Calculated properties

compound & space group & case & functional & remark & result & observed \\
\hline
tetragonal CaRuO4 & I4_1/amd & biaxially strained by -3% in the (001) plane & DFT (r2SCAN) & - & volume 14 Å³/atom & - \\
tetragonal ordered In0.2Sc0.8N & I4/m & biaxially strained by -1.5% in the (001) plane & PBE0 & - & calculated smallest direct gap 3.157 eV & - \\
rhombohedral LuScP2 & R-3m & - & DFT-PBEsol & - & volume 19 Å³/atom & - \\
rhombohedral ordered Cd0.75Hg0.25S & R3m & - & mBJ & - & median energy of the optical transitions 6.851 eV & - \\
Ni7Ge & P-6m2 & - & DFT-PBEsol & - & lattice constant a 4.939 Å; lattice constant c 4.044 Å; density 9.399 g/cm³; mean distance to the nearest neighbour 2.449 Å; shortest distance from Ge to its first shell of neighbours 2.469 Å; longest distance from Ge to its first shell of neighbours 2.486 Å & - \\
tetragonal Al4SnSiTe2 & I-4 & biaxially strained by +1% in the (001) plane & DFT (r2SCAN) & - & energy relative to the unstrained cell 1.427 meV/atom; mean in-plane stress, positive in tension 0.805 GPa & - \\
ilmenite-type ZnTiO3 & R-3 & +1% uniaxial strain along [0001] & DFT (r2SCAN) & - & hole mass (harmonic mean over directions) 1.427 m_e; energy relative to the unstrained cell 0.657 meV/atom; uniaxial stress, positive in tension 2.158 GPa & - \\
Na2CdBr4 & Cmmm & -0.75% uniaxial strain along [001] & hybrid DFT (HSE06) & - & mean electron effective mass 0.37 m_e & - \\
cubic Cs2InBiBr6 & Fm-3m & biaxially strained by -2% in the (001) plane & hybrid DFT (HSE06) & - & density 4.353 g/cm³; mean distance to the nearest neighbour 3.117 Å; shortest distance from Bi to its first shell of neighbours 2.835 Å; longest distance from Bi to its first shell of neighbours 2.868 Å; strain normal to the (001) plane 0.566 % & - \\
trigonal PtTe2 & P-3m1 & biaxially strained by +1% in the (0001) plane & DFT (r2SCAN) & doubtful & lattice constant c 5.387 Å & unstrained PtTe2 (CdI2 type (C6), P-3m1): a = 4.01, c = 5.2 Å \\
tetragonal MnCoPd2Ni8 & I4mm & - & MACE-MPA-0 (machine-learned potential) & - & volume 12 Å³/atom & - \\
CrSO6 & P4/mmm & - & DFT (r2SCAN) & - & calculated band gap 0.0 eV & - \\
tetragonal NbPdAg & I4mm & - & DFT (r2SCAN) & - & density 10.27 g/cm³; mean distance to the nearest neighbour 2.774 Å; lattice constant a 3.382 Å; lattice constant c 8.683 Å; mean distance from the Nb site to its 10 nearest neighbours 2.818 Å & - \\
AlB5N5As & P-6m2 & - & r2SCAN+rVV10 & - & calculated smallest direct gap 0.483 eV & - \\
orthorhombic V3GaC & Cmcm & - & DFT-PBEsol & - & density of states within about 0.2 eV of the Fermi level 0.617 states/eV per atom & - \\
tetragonal BaCrO4 & I4_1/a & - & PET-MAD-S 1.6 (machine-learned potential) & - & volume 16 Å³/atom & BaCrO4 (Pnma): volume = 15.38 Å³/atom (diffraction) \\
tetragonal Sc4ZrFe5 & P4/mmm & at 6 GPa & DFT (r2SCAN) & - & volume 15 Å³/atom & - \\
triclinic C46H44N6S2 & P-1 & - & rVV10 & doubtful & hole mass (harmonic mean over directions) 0.831 m_e & - \\
monoclinic Fe2Pd4SeS3 & Cm & - & r2SCAN+rVV10 & - & volume 14 Å³/atom & - \\
trigonal HgMg2S2Te & P3m1 & uniaxially strained by +0.5% along [0001] & hybrid DFT (HSE06) & - & calculated smallest direct gap 0.375 eV; energy relative to the unstrained cell 0.130 meV/atom; uniaxial stress, positive in tension 0.327 GPa & - \\
delafossite AgInO2 & - & biaxially strained by -1% in the (11-20) plane & DFT (r2SCAN) & - & volume 15 Å³/atom & unstrained AgInO2 (R-3m): volume = 14.63 Å³/atom (diffraction) \\
rhombohedral CdIn2S4 & R-3m & at the lattice parameters of CdBi2S4 & vdW-DF-C09 & - & mean electron effective mass 0.36 m_e & unstrained CdIn2S4 (Fd-3m): electron mass = 0.17 m_e (Faraday effect) \\
PtRuGeSi & Pm & - & SevenNet-0 (machine-learned potential) & doubtful: it relaxed to a cell whose proportions differ from the given one's by over 8% & formation energy -0.6 eV/atom & - \\
FeSeO & P21/c & at 20 GPa & SOGGA & - & volume 11 Å³/atom & - \\